{"formula": "Fr5CuO2Te", "sg": "P4/mmm", "xc": "r²SCAN", "mass density [g cm⁻³]": 6.133, "⟨dNN⟩ [Å]": 2.757, "unit-cell edge length a [Å]": 6.116, "unit-cell edge length c [Å]": 9.687, "average distance from the Te site to its 12 nearest neighbors [Å]": 4.149}
{"formula": "FeHf3Rh2", "sg": "P4/mmm", "xc": "OFR2", "volume [Å³/atom]": 16.3}
{"formula": "CuIrSc2", "sg": "Fm-3m", "xc": "r²SCAN", "formation energy per atom [eV/atom]": -0.76}
{"formula": "AgInTe2", "sg": "I-42d", "case": "+0.75% uniaxial strain along [110]", "expt.": "unstrained AgInTe2 (I-42d): volume = 33.02 Å³/atom (diffraction)", "xc": "r²SCAN", "volume [Å³/atom]": 34.2}
{"formula": "Br6KSr2Tl", "sg": "R3", "xc": "HSE06", "lowest zone-center optical phonon frequency (negative if imaginary) [cm-1]": 36.47}
{"formula": "HgS2Zn", "sg": "R3m", "xc": "r²SCAN", "volume [Å³/atom]": 22.6}
{"formula": "AlF6LiRb2", "sg": "P-3m1", "case": "-3% biaxial strain in the (11-20) plane", "xc": "HSE06", "lowest zone-center optical phonon frequency (negative if imaginary) [cm-1]": 50.69}
{"formula": "Ba2LuO6P", "sg": "Fm-3m", "case": "+1.6% biaxial strain in the (001) plane", "xc": "HISS+SOC", "calculated lowest direct band-gap energy E_dir [eV]": 6.961, "strain energy [meV per atom]": 6.527, "⟨σ∥⟩ (tension positive) [GPa]": 5.125}